First-principles data

rVV10 run on CsCdInTe3 (space group C2/c) finished: lattice parameter along the a axis = 12.737 Å, b = 12.737 Å, unit-cell edge length c = 24.770 Å, angle between the a and c axes = 97.41 degrees
HSE run on spinel cobalt chromite (space group Fd-3m), lattice parameters and atomic positions from r2SCAN+D3 (remark: on the structure from r²SCAN+D3) finished: high-frequency dielectric constant = 4.74
vdW-DF2 run on alpha-TiPt finished: net spin moment = 0.0 μ_B/atom
r2SCAN0 run on olivine magnesium orthosilicate, at the r2SCAN geometry finished: calculated band gap = 7.9 eV; vs experiment: band gap = 8.7 eV (forsterite, 300 K, normal-incidence specular reflectance)
revPBE run on D03 Fe3Ga finished: net spin moment = 1.6 μ_B/atom
PBE+D3 run on LaRu4P12 (space group Im-3) finished: lattice parameter along the a axis = 8.024 Å; vs experiment: a = 8.056 Å
OFR2 run on Ca2N (dicalcium nitride) (space group R-3m) finished: isotropic shear modulus = 16.8 GPa, aggregate Young's modulus = 43.8 GPa, Poisson's ratio (polycrystalline average) = 0.306, elastic modulus C11 = 108 GPa, elastic modulus C12 = 29.7 GPa, elastic modulus C13 = 6.4 GPa
revPBE+D3 run on NaCl-type ytterbium monosulfide finished: elastic modulus C33 = 203 GPa, elastic modulus C44 = 39.0 GPa, elastic modulus C66 = 39.0 GPa
GGA-PBE run on Ag2PdO2 (space group Immm) finished: atomic volume = 14 Å3/atom; vs experiment: volume = 13.56 Å³/atom (diffraction)
r2SCAN+rVV10 run on 1T-HfTe2 (space group P-3m1) finished: atomic volume = 31 Å3/atom
r2SCANh run on chalcopyrite copper indium sulfide (space group I-42d) finished: ΔHf = -0.7 eV/atom; vs experiment: formation enthalpy = -221.7 kJ/mol
HSEsol run on KTP-type thallium titanyl phosphate finished: ΔHf = -2.5 eV/atom
optB86b-vdW run on CaZn2 (space group Imma) finished: lattice parameter along the a axis = 4.517 Å, b = 7.267 Å, unit-cell edge length c = 7.488 Å; vs experiment: a = 4.591, b = 7.337, c = 7.667 Å (on the paper's own axes)
PBE0 run on jacobsite (Mn ferrite) finished: isotropic shear modulus = 67.3 GPa, aggregate Young's modulus = 179 GPa, Poisson's ratio (polycrystalline average) = 0.330, elastic modulus C11 = 234 GPa, elastic modulus C12 = 146 GPa, elastic modulus C13 = 146 GPa
BEEF-vdW run on Ag5SbS4 (space group Cmc21) finished: lattice parameter along the a axis = 7.907 Å, b = 12.652 Å, unit-cell edge length c = 9.169 Å; vs experiment: a = 7.833, b = 12.458, c = 8.527 Å (single crystal, 293 K, single-crystal X-ray diffraction, on the paper's own axes)
AM05 run on ilmenite FeTiO3 (space group R-3) finished: net spin moment = 0.8 μ_B/atom
BLYP run on BeBr2 (space group Ibam) (remark: it relaxed far from the starting structure) finished: atomic volume = 93 Å3/atom; vs experiment: volume = 26.77 Å³/atom (diffraction)
BLYP run on FeCr2O4 (iron(II) chromite) (space group Fd-3m) finished: net spin moment = 0.3 μ_B/atom; vs experiment: saturation moment per atom = 0.11 μB (spinel)
optB86b-vdW run on rock-salt potassium fluoride finished: isotropic shear modulus = 18.3 GPa, aggregate Young's modulus = 46.5 GPa, Poisson's ratio (polycrystalline average) = 0.270, elastic modulus C11 = 75.9 GPa, elastic modulus C12 = 12.6 GPa, elastic modulus C13 = 12.6 GPa; vs experiment: shear modulus = 16.7 GPa (isotropic average of measured elastic constants), Young's modulus = 41 GPa, Poisson's ratio = 0.27 (rock salt, 298 K, Hill average of single-crystal constants, ultrasonic pulse), C11 = 64.9 GPa (single crystal, 300 K), C12 = 14.27 GPa (single crystal, 298 K)
AM05 run on B2 TiCo (space group Pm-3m) finished: isotropic shear modulus = 38.8 GPa, aggregate Young's modulus = 109 GPa, Poisson's ratio (polycrystalline average) = 0.407, elastic modulus C11 = 221 GPa, elastic modulus C12 = 183 GPa, elastic modulus C13 = 183 GPa; vs experiment: shear modulus = 54 GPa, Young's modulus = 143 GPa, C11 = 203 GPa (rectangular parallelepiped resonance), C12 = 129 GPa (rectangular parallelepiped resonance)
r²SCAN run on C15 PrPt2 finished: atomic volume = 20 Å3/atom; vs experiment: volume = 19.09 Å³/atom (diffraction)
RPBE run on ilmenite-type magnesium metatitanate finished: high-frequency dielectric constant = 4.66
GGA-PBEsol run on 1T-platinum(IV) sulfide (space group P-3m1) (remark: without LO-TO splitting) finished: highest-frequency Γ mode without LO–TO splitting = 327 cm-1; vs experiment: PtS2 (P-3m1): highest zone-centre phonon = 343 cm⁻¹ (film, Raman)
vdW-DF3-opt2 run on NdIr2 (space group Fd-3m) finished: ΔHf = -0.7 eV/atom; vs experiment: formation enthalpy = -202.8 kJ/mol (powder, direct synthesis calorimetry)